DFT results

Q: What does GGA-PBEsol give for elemental iron (Fe) (Fm-3m, cubic)?
A: The near-Fermi-level density of states (DOS, window half-width ≈ 0.2 eV) is 1.601 states/eV per atom, the average electron speed at the Fermi level is 3.819 10⁵ m/s, the spin polarization near the Fermi level is -8.56 % and the largest atomic spin magnetic moment is 0.495 μ_B.
As measured, Fe (γ, Fm-3m) has an ordered moment of 0.7 μB (for Fe, neutron diffraction).

Task: estimate the GGA-PBEsol result for the Sc-Sn compound Sc5Sn4 (C2/m, monoclinic).
Answer: compression modulus 75 GPa

Q: What does r2SCAN+rVV10 give for the palladium gold telluride Pd2AuTe6 (P-31m, trigonal) (-2.4% biaxial strain in the (0001) plane)?
A: The average volume per atom is 24.4 Å³/atom.

Q: What does rev-vdW-DF2 give for CdI2-type hafnium(IV) sulfide (-2% uniaxial strain along [0001])?
A: The harmonic mean of the directional hole effective masses is 0.620 m0, the E_strain is 1.416 meV per atom and the uniaxial normal stress (compression negative) is -0.921 GPa.

Task: estimate the HSE result for the neptunium selenide Np2Se5 (P4_2/nmc, tetragonal) (remark: doubtful: the k-mesh, or the interpolation on it, may be too coarse).
Answer: largest atomic spin magnetic moment 3.499 μ_B

Task: estimate the HSE06+D3(BJ) result for C7H12Cl6N6O6 (C2) (at 3 GPa).
Answer: theoretical energy gap 5.33 eV

Task: estimate the r2SCAN+SOC result for the Al-Ga compound AlGa2 (I4/mmm, tetragonal) (on the lattice of InGa2).
Answer: near-Fermi-level density of states (DOS, window half-width ≈ 0.2 eV) 0.398 states/eV per atom

Q: What does MACE-MPA-0 (machine-learned potential) give for Sr2BaAsPO8 (R3m, rhombohedral)?
A: The average volume per atom is 14.4 Å³/atom.

Task: estimate the PET-MAD-S 1.6 (machine-learned potential) result for Cd6HgS3Te4 (R3m, rhombohedral) (remark: without LO-TO splitting).
Answer: highest optical phonon frequency at Γ 281 cm^-1

Q: What does r²SCAN give for CaPdSe2O6 (C2/c) (remark: doubtful)?
A: The me* is 3.96 m0.

Q: What does GGA-PBEsol give for C2N2Se (Cmce, orthorhombic)?
A: The harmonic mean of the directional hole effective masses is 1.800 m0.

Task: estimate the SevenNet-0 (machine-learned potential) result for Hf3Ru3GeSi2 (P-62m).
Answer: frequency of the lowest Γ-point optical mode (negative values denote imaginary frequencies) 56.24 cm^-1

Q: What does SevenNet-l3i5 (machine-learned potential) give for the Ru-Cu-Ga compound Ru3CuGa4 (R-3m, rhombohedral)?
A: The elastic stiffness coefficient c44 is 27.51 GPa, the VRH Poisson's ratio is 0.422, the speed of sound (longitudinal, polycrystalline) is 4.460 km s⁻¹, the S-wave velocity of the polycrystalline material is 1.636 km s⁻¹ and the Debye temperature (elastic) is 229.9 K.

Q: What does GGA-PBEsol give for the barium bismuth oxide Ba2Bi2O5 (P2_1/c, monoclinic) (+0.75% uniaxial strain along [010])?
A: The harmonic mean of the directional hole effective masses is 1.355 m0, the E_strain is 0.251 meV per atom and the uniaxial normal stress (compression negative) is 0.577 GPa.

Q: What does GGA-PBEsol give for the Fe-Co-Pt compound FeCo3Pt (P2_1/m, monoclinic)?
A: The frequency of the lowest Γ-point optical mode (negative values denote imaginary frequencies) is 108.3 cm^-1.

Task: estimate the HSE result for wurtzite zinc telluride (P6_3mc, hexagonal).
Answer: theoretical energy gap 2.18 eV
Experiment gives ZnTe (P63mc) a band gap of 2.3 eV (nanostructure, micro-photoluminescence of single nanowires at room temperature).

Q: What does r²SCAN give for Al5NAs2Sb2 (R3m)?
A: The theoretical energy gap is 0.00 eV.

Q: What does r²SCAN give for Ga2AlB2N5 (Imm2, orthorhombic)?
A: The unit-cell parameter a is 2.896 angstrom, the lattice parameter b is 14.47 angstrom, the c-axis length is 4.209 angstrom, the D_calc is 4.859 g/cc, the mean distance to the closest neighbouring atom is 1.693 angstrom and the minimum distance from Ga to its nearest neighbors is 1.904 angstrom.

Q: What does HSE give for the tantalum tungsten nitride TaW2N3 (R32, rhombohedral)?
A: The ΔEf is -0.44 eV atom⁻¹.

Task: estimate the HSE result for the Nb-Co-Rh compound Nb6CoRh (Pm-3, cubic).
Answer: near-Fermi-level density of states (DOS, window half-width ≈ 0.2 eV) 0.370 states/eV per atom

Q: What does AM05 give for MgAu2Ga (P63/mmc) (+1.5% biaxial strain in the (11-20) plane)?
A: The theoretical energy gap is 0.00 eV.

Q: What does DFT-LDA give for the zinc tin carbide Zn2SnC2 (Imm2, orthorhombic)?
A: The near-Fermi-level density of states (DOS, window half-width ≈ 0.2 eV) is 0.291 states/eV per atom.

Task: estimate the SevenNet-l3i5 (machine-learned potential) result for the titanium niobium chromium nitride TiNb3CrN5 (Imm2, orthorhombic).
Answer: frequency of the lowest Γ-point optical mode (negative values denote imaginary frequencies) -92.60 cm^-1

Task: estimate the EAM (force field) result for Ta2W3Mo2 (R-3m).
Answer: arithmetic mean of the Voigt and Reuss shear moduli 116.6 GPa, Young's modulus E in the Hill approximation 303.8 GPa, elastic stiffness coefficient c11 416.6 GPa, elastic stiffness coefficient c12 181.5 GPa, elastic stiffness coefficient c13 173.5 GPa and elastic stiffness coefficient c33 419.9 GPa

Task: estimate the r²SCAN result for PbHgZnTe3 (I4mm) (at 2 GPa).
Answer: unit-cell parameter a 4.322 angstrom, c-axis length 17.98 angstrom, D_calc 8.464 g/cc, mean distance to the closest neighbouring atom 2.900 angstrom, minimum distance from Te to its nearest neighbors 2.753 angstrom and longest Te bond length in the first coordination shell 3.197 angstrom

Q: What does DFT-LDA give for the Au-Ag-Cu-In compound Au2AgCu2In2 (C2/m, monoclinic) (remark: doubtful: it includes the strain energy of another functional's geometry)?
A: The ΔEf is -0.02 eV atom⁻¹.

Task: estimate the DFT-LDA result for the Fe-Co-Ni compound Fe2Co5Ni (I4/mmm, tetragonal).
Answer: compression modulus 224 GPa

Q: What does HSE give for SnZn7S7Se (P3m1, trigonal)?
A: The strong-absorption onset (α = 10 μm⁻¹) is 3.168 eV, the 589 nm reflectivity is 19.86 %, the index of refraction at 589 nm is 2.607, the extinction coefficient k at 589 nm is 0.048, the index of refraction at 193 nm is 2.886 and the extinction coefficient k at 193 nm is 1.436.

Task: estimate the GGA-PBEsol result for MgGa2GeN4 (Pmm2, orthorhombic) (on the lattice of MgGa2SnN4).
Answer: Debye temperature (elastic) 588.5 K

Task: estimate the GGA-PBEsol result for CuAgCdSiSe2Te2 (P1, triclinic).
Answer: average volume per atom 25.9 Å³/atom

Task: estimate the GGA-PBEsol result for the Fe-Pd-Pt-Ni compound FePdPt2Ni4 (P-4m2, tetragonal).
Answer: average volume per atom 12.3 Å³/atom

Task: estimate the GGA-PBEsol result for the lanthanum rhodium aluminum germanide La2RhAl4Ge2 (I4/mmm, tetragonal) (remark: without LO-TO splitting).
Answer: highest optical phonon frequency at Γ 371 cm^-1